Simulation summary

According to r2SCAN+rVV10, SbTaC2 (space group R3m) has a directional harmonic mean hole mass ⟨1/mh*⟩⁻¹ of 0.616 m_0.
At the PBEsol level, PbSeO₄ (space group C2/c, monoclinic) shows a directional harmonic mean hole mass ⟨1/mh*⟩⁻¹ of 0.621 m_0.
As measured, CoSi2 (Fm-3m) has a bulk modulus of 158 GPa (298 K, 660 Å film on Si(100), from fitted C11 and C12, Brillouin scattering). According to PBE, fluorite-type CoSi2 (space group Fm-3m) has an incompressibility of 179 GPa.
According to PBE, Ba₂TiPbO₆ (space group Amm2, orthorhombic) (remark: doubtful) has a directional harmonic mean hole mass ⟨1/mh*⟩⁻¹ of 1.357 m_0.
Experiment gives TiZn3 (Pm-3m) a volume of 15.20 Å³/atom (diffraction). According to LDA, L12 TiZn3 (space group Pm-3m) has a volume of 14 Å^3/atom.
As measured, NbO (Pm-3m) has a = 4.203 Å and a density of 7.3 g/cm³ (cubic, theoretical density). At the PBE level, NbO (space group Pm3̄m, cubic) shows an a of 4.234 Å, a mass density of 7.150 g/cm3 and an avg. NN distance rNN of 2.117 Å.
According to PET-MAD-S 1.6 (machine-learned potential), ordered Sn₀.₂₅Si₀.₂₅Ge₀.₅ (space group R3m, rhombohedral) (uniaxial strain ∥ [0001]: +1.6%) has a volume of 25 Å^3/atom.
As measured, BaTiO3 (Pm-3m) has a density of 6.02 g/cm³ (cubic) and a = 4.012 Å (cubic perovskite, phase stable above 393 K). At the PBEsol level, cubic BaTiO₃ shows a mass density of 6.148 g/cm3, an avg. NN distance rNN of 2.154 Å, an a of 3.979 Å and a smallest separation between any titanium atom and another atom of 1.989 Å.
According to PBE, AuLi₅Cl₆ (space group R3, rhombohedral) (uniaxial strain ∥ [0001]: +1.2%) (remark: doubtful) has a directional harmonic mean hole mass ⟨1/mh*⟩⁻¹ of 2.612 m_0.
At the PBEsol level, TiN (remark: without LO-TO splitting) shows a highest Γ-point phonon frequency of 535 cm^-1.
According to PBEsol, Li₃Co₂NiO₆ (space group C2/m, monoclinic) ((001)-plane biaxial strain: +0.8%) has a volume of 8 Å^3/atom.
When Mg0.5Zn0.5O (alloy, P63mc) is measured, the band gap is 4.5 eV (film). According to HSE06, ordered Mg₀.₅Zn₀.₅O (space group P6̄m2, hexagonal) ((101̄0)-plane biaxial strain: -0.75%) has a computed Eg (direct) of 3.788 eV.